Simulation summary

| formula | symmetry | case | theory | remark | result | measured |
|---|---|---|---|---|---|---|
| C16H20S2 | P-1 | - | DD-PBE0 | - | calculated minimum direct band gap 4.548 eV | - |
| YC<sub>12</sub> | Fm-3m, no. 225 | - | SCAN | doubtful: it includes the strain energy of another functional's geometry | E<sub>f</sub> 2.03 eV atom⁻¹ | - |
| Mg2CrTaN4 | P2/m | +0.75% uniaxial strain along [100] | r2SCAN meta-GGA | - | magnetic moment per atom 0.00 Bohr magnetons per atom | - |
| BaTiPb2O6 | P4mm | - | DFT-LDA | doubtful: the gap is so narrow that the bands may be crossed or inverted | calculated minimum direct band gap 0.921 eV | - |
| LaLuAl<sub>2</sub>O<sub>6</sub> | P4/mmm, no. 123 | at 12 GPa | PET-OMAD-S (machine-learned potential) | - | cell volume per atom 9.8 Å3/atom | - |
| CuYS<sub>2</sub> | P-4m2, no. 115 | - | DFT (PBEsol) | doubtful: the cell is unstable against strain in DFT | elastic modulus C<sub>11</sub> 101.8 GPa; elastic modulus C<sub>12</sub> 54.05 GPa; elastic modulus C<sub>13</sub> 62.22 GPa; elastic modulus C<sub>33</sub> 67.49 GPa; elastic modulus C<sub>44</sub> -11.41 GPa | - |
| C<sub>10</sub>H<sub>16</sub>O<sub>5</sub> | P1, no. 1 | at 0.5 GPa | rVV10 | - | cell volume per atom 7.8 Å3/atom | C10H16O5 (P1) at ambient pressure: volume = 8.60 Å³/atom (200 K, diffraction) |
| Ag2GeTe3 | Cmc21 | - | SevenNet-0 (machine-learned potential) | - | softest optical mode frequency at q = 0 (negative if unstable) 23.05 cm⁻¹ | - |
| Mg<sub>2</sub>Be<sub>2</sub>Zn<sub>3</sub>S<sub>7</sub> | Cm, no. 8 | - | HSE06 hybrid DFT | - | calculated minimum direct band gap 4.155 eV | - |
| NiIrPt<sub>4</sub>Al<sub>8</sub> | P2/m, no. 10 | - | PET-OMat-S (machine-learned potential) | - | bulk modulus B<sub>0</sub> 159 GPa | - |
| rhombohedral LaGaO<sub>3</sub> | R-3c, no. 167 | at 1.5 GPa | WC | - | calculated minimum direct band gap 3.849 eV | LaGaO3 (Pnma) at ambient pressure: band gap = 4.4 eV |
| Cd<sub>4</sub>SnSe<sub>2</sub>Te<sub>3</sub> | R3m, no. 160 | - | DFT (PBEsol) | - | density of electronic states g(E) within roughly 0.2 eV on either side of the Fermi level 0.145 states/eV per atom | - |
| Sr<sub>2</sub>CaRhS<sub>6</sub> | P2<sub>1</sub>/c, no. 14 | - | PET-OMat-S (machine-learned potential) | - | cell volume per atom 22.8 Å3/atom | - |
| C<sub>3</sub>H<sub>5</sub>AuFAs | P2<sub>1</sub>/m, no. 11 | - | r2SCAN+D3(BJ) | - | cell volume per atom 9.5 Å3/atom | - |
| Rb<sub>2</sub>KNb<sub>3</sub>O<sub>9</sub> | P3m1, no. 156 | at 3 GPa | vdW-DF-cx | - | calculated minimum direct band gap 2.636 eV | - |
| Ga<sub>4</sub>As<sub>3</sub>Sb | P-43m, no. 215 | - | PET-OMAD-S (machine-learned potential) | - | bulk modulus B<sub>0</sub> 60 GPa | - |